DFT results

V3Rh2Pt (space group P4/mmm), (110) face, 7.6-Å-thick slab / hybrid DFT (HSE06) / electron work function 4.7 eV
MgCd2HgTe4 (space group I-4) / DFT (r2SCAN) / volume per atom 35 A^3/atom
Fe3O4 (space group I41/amd), Sn substituting for Fe (4-fold site), 1 in 12 / AM05+U / density of states N(E) averaged over approximately EF ± 0.4 eV 0.149 states/eV per atom / spin polarization near the Fermi level -99.36 % / total spin magnetic moment of the cell 50 μB / largest atomic spin magnetic moment 4.332 μB
Ba2Pd6SiAs (space group R-3m), neutral Pd-site vacancy, simulation box of 30 atoms / DFT (r2SCAN) / density of states N(E) averaged over approximately EF ± 0.4 eV 0.349 states/eV per atom
Cu2CrS4 (space group P-42m), two-dimensional (2D) nanosheet, 2-layer / r²SCAN+rVV10 / E_vac − E_VBM 5.6 eV
ordered ZnSe0.5Te0.5 (space group R3m), neutral Zn-on-Te antisite defect, 28 atoms per supercell, pure elements as reference / hybrid DFT (HSE06) / energy of formation 3.8 eV
Ti3Se4 (space group P63/m), I substituting for Se (4-fold site), 1 in 16 / vdW-DF2 / density of states N(E) averaged over approximately EF ± 0.4 eV 0.701 states/eV per atom
VCr3 (space group Cmcm), (001) face, 6.0-Å-thick slab / DFT (LDA) (remark: doubtful: it includes the strain energy of another functional's geometry) / specific surface energy 3.7 J m-2
LaAg3Zn2 (space group P63/mmc), (10-10) surface, 7.9 Å film / DFT-PBEsol (remark: doubtful: the cells may differ in a second way, such as a distortion that only some of them made, so their differences needn't come from the stated change) / density of states N(E) averaged over approximately EF ± 0.2 eV 0.437 states/eV per atom
MgTiO3 (space group P-1), (100) face, 10.0-Å-thick slab / DFT (r2SCAN) / specific surface energy 0.9 J m-2
Ir2Zn2Ga (space group P4/mbm) / hybrid DFT (HSE06) / density of states N(E) averaged over approximately EF ± 0.4 eV 0.198 states/eV per atom
Sc3Se2S (space group Immm), (001) surface, 22.8 Å film / DFT-PBEsol / electron work function 3.2 eV
AgInBi (space group Immm), (100) surface, 8.3 Å film / DFT-PBEsol (remark: doubtful) / density of states N(E) averaged over approximately EF ± 0.2 eV 0.509 states/eV per atom
Ti3Si2 (space group P4/mbm) / DFT (r2SCAN) / a-axis length 6.673 angstrom / cell parameter along the c axis 3.404 angstrom / mass density 4.378 g cm⁻³ / average nearest-neighbor distance 2.502 angstrom / avg. distance from Ti to its 4 NNs 2.606 angstrom
Rb2TeCl2Br4 (space group I4/m) / DFT (LDA) / electron band mass 0.44 m₀
Mg2Al2S2Se3 (space group P-3m1) / DFT (LDA) / ΔEf -1.2 eV atom⁻¹
Y2RhGa6 (space group P-3), neutral Y-site vacancy, 27 atoms per supercell, pure elements as reference / DFT (r2SCAN) / energy of formation 2.9 eV
CoPTe (space group Pmn2_1), (100) face, 3.6-Å-thick slab / DFT (r2SCAN) / specific surface energy 0.9 J m-2
Cd2HgSSe2 (space group Cmc21), (100) surface, 12.8 Å film / MS1 / E_vac − E_VBM 5.7 eV
Sr4Hf3ZrO12 (space group P-1), P substituting for O (site 6 of 6), 1 in 24 / r²SCAN+D3(BJ) (remark: doubtful: it includes the strain energy of another functional's geometry) / substitutional energy 8.0 eV
NbO (space group Pm-3m), Sc incorporated on the Nb sublattice, 1/12 substitution / r²SCAN+rVV10 / substitutional energy -1.6 eV
V2MoAl (space group P4_2/mmc), W incorporated on the Mo sublattice, 25% W-doped / r²SCAN+SOC / density of states N(E) averaged over approximately EF ± 0.4 eV 1.093 states/eV per atom
SrAu3Sn3 (space group Pmmn) / r²SCAN+SOC (remark: doubtful: it includes the strain energy of another functional's geometry) / ΔEf -0.4 eV atom⁻¹
PbSbO2I, (110) film, about 11 Å thick (on the ordered crystal's own axes), with Cl for the outermost I / DFT-PBEsol / computed energy band gap 2.4 eV
Sn3GeRuP4 (space group P1) / hybrid DFT (HSE06) / ΔEf -0.2 eV atom⁻¹
Ca2ZrPt3Ge4 (space group P-4m2) / hybrid DFT (HSE06) / ΔEf -0.9 eV atom⁻¹
NaCl-type MgTe / DFT (r2SCAN) / volume per atom 26 A^3/atom [measured: MgTe (P63mc): volume = 32.42 Å³/atom (diffraction)]
A15 V3Pd, Cd incorporated on the Pd sublattice, 1/8 substitution / DFT-PBEsol / density of states N(E) averaged over approximately EF ± 0.4 eV 1.314 states/eV per atom
Pt4PdAu (space group P4/mmm) / BEEF-vdW / density of states N(E) averaged over approximately EF ± 0.4 eV 1.403 states/eV per atom
WIr2Al, film with its surfaces parallel to the (110) planes, with a thickness of about 10 Å / DFT (LDA) / density of states N(E) averaged over approximately EF ± 0.2 eV 0.657 states/eV per atom
tetragonal perovskite SrHfO3, Ru incorporated on the Hf sublattice, 1/6 substitution / DFT (r2SCAN) / total spin magnetic moment of the cell 2 μB / largest atomic spin magnetic moment 1.271 μB
Zr2AuAg (space group I4/mmm), Cd incorporated on the Ag sublattice, 1/8 substitution / DFT (r2SCAN) / a-axis length 4.282 angstrom / cell parameter along the c axis 8.524 angstrom / average nearest-neighbor distance at the 12-coordinate dopant site 3.046 angstrom / relative change in volume per atom 0.451 %